DFT results

Formula & Symmetry & System & Method & Remark & Result & experiment \\
\hline
monoclinic Mn$_{3}$Pd$_{2}$ & C2/m & face: (1 0 0) & RPBE & on (100) & PZC (RPBE) -1.77 V; areal double-layer capacitance C$_{dl}$ from DFT-RPBE 24.5 μF/cm² & - \\
LiSrBiMoO6 & R3 & - & hybrid DFT (HSE06) & - & theoretical direct band gap 3.15 eV; theoretical band-gap energy (incl. SOC) 2.82 eV & - \\
Ge2SeS & R3m & - & hybrid DFT (HSE06) & - & ΔE$_{f}$ -0.2 eV/atom & - \\
(N2O)(SO2F2)3 & P1 & (01-1) surface & r2SCAN+rVV10 & - & surface energy σ 0.1 J/m^2 & - \\
cubic La$_{2}$Th$_{2}$Ge$_{3}$(211) surface & I2$_{1}$3 & - & DFT (r2SCAN) & - & surface energy σ 1.1 J/m^2 & - \\
BaKNb5O9 & P4mm & - & DFT (r2SCAN) & - & bulk modulus K 190 GPa & - \\
orthorhombic nickel titanium (TiNi) & Pnma & - & DFT (r2SCAN) & - & cell volume per atom 13 A^3/atom & TiNi (P21/m): volume 13.68 Å³/atom (diffraction) \\
tetragonal Ni$_{3}$Al$_{2}$Ge(103) surface & P4/mmm & no spin & DFT (r2SCAN) & - & work function Φ 4.8 eV & - \\
tetragonal BaLa$_{2}$MnO$_{5}$ & I4/mcm & - & r2SCAN+U & - & bulk modulus K 111 GPa & - \\
monoclinic diphosphorus trioxide (P$_{2}$O$_{3}$) & P2$_{1}$ & - & r2SCAN+rVV10 & - & bulk modulus K 29 GPa & - \\
Mn2Co2NiRhSn2 & R3m & neutral Co vacancy, Co-rich & DFT (r2SCAN) & - & formation energy 0.1 eV & - \\
orthorhombic CdBeTe$_{2}$ & Pna2$_{1}$ & carriers: holes & hybrid DFT (HSE06) & - & hole mass m$_{h}$ along the lowest-mass direction with the HSE06 hybrid functional 0.34 mₑ; largest eigenvalue of the HSE06 hole effective mass tensor 1.00 mₑ; assured hole DOS mass m$_{dh}$ calculated with the HSE06 hybrid functional 0.45 mₑ; hole Fermi surface complexity factor (HSE06) 0.9; assured hole complexity factor calculated with the HSE06 hybrid functional 0.9; smallest HSE06 direct gap between the top two valence bands near the band edge 0.06 eV & - \\
Sc6Ta3C8Br & P63/mmc & - & DFT (r2SCAN) & - & shear elastic modulus 126 GPa; modulus of elasticity 306 GPa & - \\
SrMgSi & P4/nmm & - & vdW-DF-cx & - & net magnetic moment μ 0.0 μB/atom & - \\
CuPTe2 & C2/c & - & r2SCAN+rVV10 & - & cell volume per atom 26 A^3/atom & - \\
C54 titanium digermanide & Fddd & - & DFT (r2SCAN) & - & theoretical density 6.76 g/cm³; energy relative to competing phases 48 meV/atom; cohesion energy 4.54 eV/atom; total density of states (TDOS) at E$_{F}$ 0.33 per eV per atom & density 6.69 g/cm³ (TiSi2 type, X-ray) \\
Gd2Ru2O7 & Fd-3m & - & DFT (r2SCAN) & - & ΔE$_{f}$ -2.4 eV/atom & - \\
LiCa3SbO6 & R-3c & (11-20) surface & DFT (r2SCAN) & - & valence band maximum below the vacuum level 4.6 eV & - \\
tetragonal Co$_{9}$PtAl$_{5}$Te$_{2}$ & I4mm & - & DFT (r2SCAN) & the magnetic order is undecided & site magnetic moment (max.) 2.24 μ_B; spontaneous magnetization 0.40 T; absolute DOS spin polarization at E$_{F}$ 19 %; energy change from FM to the most stable non-FM ordering 1 meV per magnetic atom & - \\
Ca6Ga2As2Se5 & R3m & - & r2SCAN+rVV10 & - & shear elastic modulus 36 GPa; modulus of elasticity 89 GPa & - \\
monoclinic Nd$_{8}$O$_{9}$Se$_{3}$ & P2$_{1}$/m & - & DFT (r2SCAN) & - & bulk modulus K 84 GPa & - \\
orthorhombic Ta$_{2}$NiRhB$_{2}$ & Pmn2$_{1}$ & - & DFT (r2SCAN) & - & theoretical density 13.06 g/cm³; energy relative to competing phases 72 meV/atom; cohesion energy 7.04 eV/atom; total density of states (TDOS) at E$_{F}$ 0.45 per eV per atom & - \\
orthorhombic KV$_{2}$Mo$_{2}$O$_{8}$(AsO$_{4}$) & P2$_{1}$2$_{1}$2$_{1}$ & - & r2SCAN+rVV10 & - & bulk modulus K 25 GPa & - \\
monoclinic CeZr$_{3}$C$_{2}$N$_{2}$ & P2$_{1}$/m & - & DFT-PBEsol & - & ΔE$_{f}$ -1.3 eV/atom & - \\
monoclinic RhPt$_{3}$Sb$_{4}$ & P2/m & - & DFT (r2SCAN) & - & shear elastic modulus 39 GPa; modulus of elasticity 108 GPa & - \\
cubic Tm$_{6}$Ni$_{16}$Si$_{7}$ & Fm$\bar{3}$m & - & DFT (r2SCAN) & - & cell volume per atom 13 A^3/atom & - \\
rhombohedral GdScO$_{2}$ & R$\bar{3}$m & - & DFT (r2SCAN) & - & site magnetic moment (max.) 6.89 μ_B; spontaneous magnetization 0.00 T; energy change from FM to the most stable non-FM ordering -75 meV per magnetic atom & - \\
KMnO4 (permanganate of potash) & No. 62 & - & r2SCAN+rVV10 & - & ΔE$_{f}$ -1.6 eV/atom & formation enthalpy -192.9 kcal/mol (291 K) \\
triclinic Al$_{23}$VTe$_{12}$S$_{24}$ & P1 & - & DFT (r2SCAN) & - & cell volume per atom 26 A^3/atom & - \\
Mo2GeCAs & R3m & - & DFT (r2SCAN) & - & theoretical density 7.41 g/cm³; cohesion energy 4.96 eV/atom; total density of states (TDOS) at E$_{F}$ 0.511 per eV per atom & - \\
CaFe2O4-type BaLa$_{2}$O$_{4}$ & - & ion: Cu, by: interstitial, directions: 1 & a learned potential (on structures that it relaxed and DFT didn't) & - & MLFF-predicted migration energy E$_{m}$ of Cu_i along the easiest route 1.17 eV & - \\
monoclinic AgTiTaO$_{5}$(001) surface & C2/m & slab: large & the study of adsorption in HSE06+D4 (starting from r2SCAN's structures) & - & CO adsorption energy (HSE06+D4) -0.36 eV & - \\